At the LDA level, Li2PbSe3 in Imm2 shows a volume per atom of 24.8 A^3/atom.

According to r2SCAN, rhombohedral BaTiO₃ in R3m, rhombohedral (+1.6% (112̄0) biaxial strain, out-of-plane dimension fixed) (remark: without LO-TO splitting) has an ω_max(Γ) of 561 cm-1. As measured, unstrained BaTiO3 (R3m) has a highest zone-centre phonon of 522 cm⁻¹ (single crystal, Raman scattering).

At the PBEsol level, monoclinic CsH₂As in C2, monoclinic (remark: without LO-TO splitting) shows an ω_max(Γ) of 1921 cm-1.

According to r2SCAN+rVV10, Ti4Mo3Cu in Pmmm has a near-Fermi-level density of states (DOS, window half-width ≈ 0.2 eV) of 1.020 states/eV per atom.